DFT results

Task: estimate the DD-r2SCANH result for neutral V_N (site 2 of 8) in monoclinic Al₄GaSc₃N₈ [Cm] (cell size N_atoms = 32) (remark: doubtful: the run may have ended in a false, metastable or unconverged electronic or spin state).
Answer: computed widest gap near the Fermi level 1.417 eV, net spin moment of the cell 0.000 μB and largest spin moment on one atom 0.000 μB

Q: What does DFT-HSE06 give for trigonal Ga₃P₂As [P3m1]?
A: The computed widest gap near the Fermi level is 1.740 eV and the computed gap between filled and empty levels is 1.740 eV.

Task: estimate the DFT-HSE06 result for Al substituting for Zn (site 2 of 6) in MgZn6O7 [R3m] (16.7% Al) (remark: doubtful).
Answer: computed widest gap near the Fermi level 1.158 eV

Q: What does r2SCAN+rVV10 give for neutral V_O (next to 3 Ga and 1 Mg) in monoclinic Ga₄ZnMgO₈ [C2/m] (cell size N_atoms = 28)?
A: The computed widest gap near the Fermi level is 1.547 eV and the computed gap between filled and empty levels is 1.547 eV.
In experiments on undoped Zn0.5Mg0.5Ga2O4 (alloy, spinel, Fd-3m), the optical gap is 4.75 eV (single crystal, 298 K, direct, from α² extrapolation, optical absorption).

Q: What does DFT-r2SCAN give for neutral V_Cu in orthorhombic CuNa₂As [Cmcm] (cell size N_atoms = 32) (remark: doubtful)?
A: The computed widest gap near the Fermi level is 0.612 eV.

Q: What does DFT-HSE06 give for neutral Sn_Se (site 5 of 5) in trigonal Sn₂Zr₂S₃Se₅ [P3m1] (cell size N_atoms = 36) (remark: doubtful: the moment doesn't fit the electron count, so bands are partly filled on this k-mesh)?
A: The computed widest gap near the Fermi level is 0.261 eV, the computed gap between filled and empty levels is 0.000 eV, the net spin moment of the cell is 2.5 μB and the largest spin moment on one atom is 0.692 μB.

Q: What does DFT-HSE06 give for neutral V_H in monoclinic ZnRb₂AsH [P2₁/m] (cell size N_atoms = 30) (remark: doubtful)?
A: The computed widest gap near the Fermi level is 0.797 eV.

Task: estimate the DFT-HSE06 result for Ga_Ge (site 1 of 2) in tetragonal YGe₂NbO₈ [I-4m2] (site fraction 1/8) (remark: doubtful: the run may have ended in a false, metastable or unconverged electronic or spin state).
Answer: computed widest gap near the Fermi level 4.651 eV, net spin moment of the cell 0.250 μB and largest spin moment on one atom 0.018 μB

Q: What does PBE0+SOC give for S_O (site 2 of 6) in monoclinic LaCa₄B₃O₁₀ [Cm] (with 10% sulfur)?
A: The computed widest gap near the Fermi level is 5.511 eV and the computed gap between filled and empty levels is 5.511 eV.

Task: estimate the DFT-HSE06 result for La_Ca in hexagonal Ca₂NI [P6₃/mmc] (site fraction 1/16).
Answer: computed widest gap near the Fermi level 3.010 eV and computed gap between filled and empty levels 0.000 eV

Task: estimate the r2SCAN+D3(BJ)-ATM result for Sr substituting for La in orthorhombic LaGaO3 [Pnma] (1 in 8).
Answer: computed widest gap near the Fermi level 4.333 eV and computed gap between filled and empty levels 0.000 eV
As measured, undoped LaGaO3 (Pnma) has a band gap of 4.4 eV.

Q: What does DFT-r2SCAN give for Hg_Li in trigonal LaLi₂NaP₂ [P-3m1] (site fraction 1/18)?
A: The computed widest gap near the Fermi level is 1.014 eV and the computed gap between filled and empty levels is 0.000 eV.

Q: What does HISS give for neutral V_Rh in trigonal RhLi₂O₂F [P-3m1] (cell size N_atoms = 54)?
A: The computed widest gap near the Fermi level is 2.777 eV, the computed gap between filled and empty levels is 1.041 eV, the net spin moment of the cell is 3 μB and the largest spin moment on one atom is 0.259 μB.

Task: estimate the DFT-HSE06 result for Al_Zn (site 5 of 5) in trigonal ordered Cd₀.₃₇₅Zn₀.₆₂₅O [P3m1] (site fraction 1/15).
Answer: computed widest gap near the Fermi level 0.776 eV and computed gap between filled and empty levels 0.000 eV

Q: What does B3LYP give for neutral Hᵢ in trigonal MnRbO₆I [P312] (cell size N_atoms = 27) (remark: doubtful)?
A: The computed widest gap near the Fermi level is 1.965 eV.

Q: What does DFT-HSE06 give for Re_Ge in orthorhombic Ag₂GeS₃ [Cmc2₁] (with 25% rhenium)?
A: The computed widest gap near the Fermi level is 1.008 eV, the computed gap between filled and empty levels is 1.008 eV, the net spin moment of the cell is 1 μB and the largest spin moment on one atom is 0.532 μB.
In experiments on Ag2GeS3 (Cmc21), the optical gap is 2.04 eV (extrapolated as for an indirect gap, at an unstated temperature, by diffuse reflectance, on a polycrystalline sample).

Q: What does DFT-HSE06 give for Se substituting for Al in delafossite CuAlO2 [R-3m] (1 in 7)?
A: The computed widest gap near the Fermi level is 1.941 eV, the computed gap between filled and empty levels is 1.941 eV, the net spin moment of the cell is 1 μB and the largest spin moment on one atom is 0.428 μB.

Q: What does DFT-HSE06 give for As substituting for Ge (site 3 of 3) in Si6Ge5Sn [P-4m2] (1 in 20)?
A: The computed widest gap near the Fermi level is 0.622 eV and the computed gap between filled and empty levels is 0.000 eV.

Q: What does DD-RSH-CAM give for monoclinic TaGdO₄ [P2/c]?
A: The computed widest gap near the Fermi level is 6.721 eV, the computed gap between filled and empty levels is 6.721 eV and the largest spin moment on one atom is 6.920 μB.

Q: What does DFT-PBEsol give for B_Ge in orthorhombic ZnGePAs [I2₁2₁2₁] (site fraction 1/8)?
A: The computed widest gap near the Fermi level is 0.840 eV and the computed gap between filled and empty levels is 0.000 eV.

Q: What does DFT (LDA) give for Sc3InAl3N7 [Cm]?
A: The computed widest gap near the Fermi level is 1.345 eV and the computed gap between filled and empty levels is 1.345 eV.

Task: estimate the r2SCAN+rVV10 result for vanadium at the Mo position in trigonal MoMgF₆ [P-31c] (site fraction 1/6) (remark: doubtful: the run may have ended in a false, metastable or unconverged electronic or spin state).
Answer: computed widest gap near the Fermi level 0.635 eV and computed gap between filled and empty levels 0.000 eV

Task: estimate the evGW0@PBEsol result for Ga_Al in orthorhombic AlB₂P₃ [Pmm2] (site fraction 1/8).
Answer: computed widest gap near the Fermi level 1.080 eV and computed gap between filled and empty levels 1.080 eV

Q: What does evGW0@r2SCAN give for Zr_Zn in orthorhombic ZnCu₂SiS₄ [Pmn2₁] (site fraction 1/4)?
A: The computed widest gap near the Fermi level is 1.552 eV.
In the lab, undoped ZnCu2SiS4 (orthorhombic, wurtzite-derived, Pmn21) shows a band gap of 3.04 eV.

Q: What does TPSSh give for monoclinic Cd₂Mg₂S₃Se [Cm]?
A: The computed widest gap near the Fermi level is 2.652 eV and the computed gap between filled and empty levels is 2.652 eV.

Q: What does DD-PBE0 give for cubic RhKCs₂F₆ [Fm-3m]?
A: The computed widest gap near the Fermi level is 7.711 eV and the computed gap between filled and empty levels is 7.711 eV.

Q: What does DFT-HSE06 give for In_Tl (site 1 of 2) in rhombohedral HgTl₂GeBr₆ [R3] (site fraction 1/6)?
A: The computed widest gap near the Fermi level is 1.260 eV and the computed gap between filled and empty levels is 1.260 eV.

Task: estimate the vdW-DF-C09 result for Ag substituting for Pd in PdSe2O5 [C2/c] (1 in 4).
Answer: computed widest gap near the Fermi level 0.957 eV and computed gap between filled and empty levels 0.130 eV

Q: What does r2SCAN+rVV10 give for Al substituting for In (site 2 of 2) in gamma-InSe [R3m] (25% Al)?
A: The computed widest gap near the Fermi level is 1.231 eV and the computed gap between filled and empty levels is 1.231 eV.
As measured, undoped InSe (rhombohedral, R3m) has a band gap of 1.32 eV (indirect).

Q: What does AM05 give for neutral Al_Zn in rhombohedral Al₂Zn₃S₅Se [R3] (cell size N_atoms = 33)?
A: The computed widest gap near the Fermi level is 2.306 eV and the computed gap between filled and empty levels is 0.000 eV.

Task: estimate the mTASK result for monoclinic NiFe₄CuO₈ [C2/m].
Answer: computed widest gap near the Fermi level 0.728 eV and computed gap between filled and empty levels 0.728 eV

Q: What does DFT-HSE06 give for Ge_N in rhombohedral Ba₄N₂FBr [R-3m] (site fraction 1/8)?
A: The computed widest gap near the Fermi level is 0.483 eV, the computed gap between filled and empty levels is 0.223 eV, the net spin moment of the cell is 1 μB and the largest spin moment on one atom is 0.319 μB.